## Mg3AlN3 in R3m, no. 160
r2SCAN results
shear modulus μ: 88 GPa
Young's modulus: 217 GPa

## Ti2SnC MAX phase
PBEsol results
shear modulus μ: 101 GPa
Young's modulus: 248 GPa
experiment: shear modulus = 83.9 GPa, Young's modulus = 207.4 GPa

## K2MgTe2 in Cmc2_1, no. 36
r²SCAN+rVV10 results
shear modulus μ: 11 GPa
Young's modulus: 27 GPa

## CuSn2S4 in Fd-3m, no. 227
r²SCAN+rVV10 results
formation energy from the elements: -0.45 eV atom⁻¹

## Cu2BeO3 in Pmmn, no. 59
HSE06, on the structure from r²SCAN+U+rVV10, of the electrons alone, at long wavelengths results
refractive index: 2.301
linear birefringence: 0.144

## SnWO4 in Pnna
r²SCAN+U results
formation energy from the elements: -1.97 eV atom⁻¹
experiment: SnWO4 (phase not stated): formation enthalpy = -1163 kJ/mol, or -2.009 eV/atom (298 K)

## ZnPt3O7 in R-3, no. 148
r2SCAN results
bulk modulus B: 108 GPa

## Sc2TiO5 in Cmc2_1, no. 36, (023)-oriented surface
r2SCAN results
surface energy: 1.05 J/m^2

## CuAuInSb in P3m1, no. 156
r2SCAN results
shear modulus μ: 30.8 GPa
Young's modulus: 83 GPa

## In2Al3BiSb4 in R3m, no. 160, (0001)-oriented surface
r²SCAN+rVV10 results
remark: may be polar
surface energy: 0.82 J/m^2

## Hf3SiC4 in R3m, no. 160
r2SCAN results
calculated density: 10.35 g/cc
energy relative to the most stable decomposition products: 290 meV/atom
cohesive energy: 7.41 eV atom⁻¹
D(EF): 0.03 per eV per atom

## L10 CuAu
r²SCAN+rVV10 results
bulk modulus B: 168 GPa
experiment: CuAu (alloy, Fm-3m): bulk modulus = 163 GPa ((C11+2C12)/3 from measured elastic constants)

## Tc8BC in P-6m2, no. 187
PBEsol results
bulk modulus B: 335 GPa

## CsTl3Sn4S6 in P2_1, no. 4
DD-r²SCANH with spin-orbit coupling results
offset of the lowest direct gap above the band gap computed with DD-r²SCANH: 0.00 eV

## ScNb3Se6 in P6_322, no. 182
r²SCAN+rVV10 results
shear modulus μ: 56 GPa
Young's modulus: 136 GPa

## Nb12Ge3Sb in Fm-3, no. 202, (201)-oriented surface
r2SCAN results
surface energy: 2.12 J/m^2